Computed values

## YZr2N3 (I4/mmm)
DFT (r2SCAN) results
bulk modulus: 226 GPa

## Li2NiZnAs2 (P-4m2, No. 115)
r²SCAN+rVV10 results
magnetic moment: 0.00 μB per atom

## Li2Ti4N5 (P-3m1, No. 164)
DFT (r2SCAN) results
density: 4.56 g/cm³
energy above competing phases: 25 meV/atom
cohesive energy: 5.78 eV/atom
states at Fermi level: 0.30 per eV per atom

## LiZnBeAlS4 (I-4)
DFT (r2SCAN) results
calculated least direct gap: 3.77 eV

## CuAl2O3(OH) (Pmn21)
r²SCAN+D4 results
bulk modulus: 160 GPa

## RbAl7O2N6 (Pnma, No. 62)
r²SCAN+rVV10 results
volume: 11.4 Å³ per atom

## NaCd11Zn11BO24 (P1, No. 1)
B3LYP results
calculated band gap: 2.04 eV

## GdWN3 (Pna2_1, No. 33)
DFT (r2SCAN) results
calculated least direct gap: 1.47 eV

## La2MgIrO6 (P21/c)
DFT (r2SCAN) results
bulk modulus: 159 GPa

## Co2Sb3As (P2_1, No. 4)
r²SCAN+rVV10 results
bulk modulus: 119 GPa

## VCr2C2 (Cmcm, No. 63)
DFT (r2SCAN) results
volume: 9.6 Å³ per atom
measured: volume = 9.27 Å³/atom (diffraction)

## Ti3GeO8 (P-4m2, No. 115)
DFT (r2SCAN) results
density: 4.25 g/cm³
energy above competing phases: 32 meV/atom
cohesive energy: 6.31 eV/atom